| compound | space group | theory | result | experiment |
|---|---|---|---|---|
| AlPtBiO6 | P-31c | r2SCAN meta-GGA | absorption cross section per unit volume of a small sphere in water from 400 to 700 nm 10 μm²/μm³; absorption cross section per unit volume of a small sphere in water from 700 to 1350 nm 8.3 μm²/μm³ | - |
| Ba2CsBr5 | P2_1/c | r2SCAN+rVV10 | avg. Bader charge (Cs) 0.84 e; avg. Bader charge (Ba) 1.56 e; avg. Bader charge (Br) -0.79 e | - |
| Be2BaGe2O7 | Pmn2_1 | r2SCAN meta-GGA | DOS effective mass md* of the conduction band 0.45 mₑ; NC (300 K) 7.6e+18 cm^-3; energy offset of the second conduction band from the first 0.94 eV; hole effective mass mp* 6.3 mₑ; mdh* 15 mₑ; Nv at 300 K 1.5e+21 cm^-3 | - |
| Mg3Ru2PdSn3 | P-62m | r2SCAN meta-GGA | Fermi-level DOS projected onto Ru 4d orbitals (per eV per Ru atom) 0.81; Fermi-level DOS projected onto Pd 4d orbitals (per eV per Pd atom) 0.10; Fermi-level DOS projected onto Sn 5s orbitals (per eV per Sn atom) 0.049; Fermi-level DOS projected onto Sn 5p orbitals (per eV per Sn atom) 0.43 | - |
| AlGa2Rh3 | P4/mmm | r2SCAN meta-GGA | ρλ product along the least favorable axis 17.2 ×10⁻¹⁶ Ω m² | - |
| Al2GaZn | P4/mmm | r2SCAN meta-GGA | Bader volume averaged over Zn sites 17.1 Å^3; Bader volume averaged over Ga sites 18.8 Å^3; Bader volume averaged over Al sites 13.8 Å^3 | - |
| Rb2Pt(CN)4 | Imma | r2SCAN meta-GGA | atomic volume 21.1 A^3/atom | volume 21.08 Å³/atom (diffraction) |
| ordered CuI0.5Br1.5 | Pm | r2SCAN+rVV10 | net magnetization 0.00 μB/atom | - |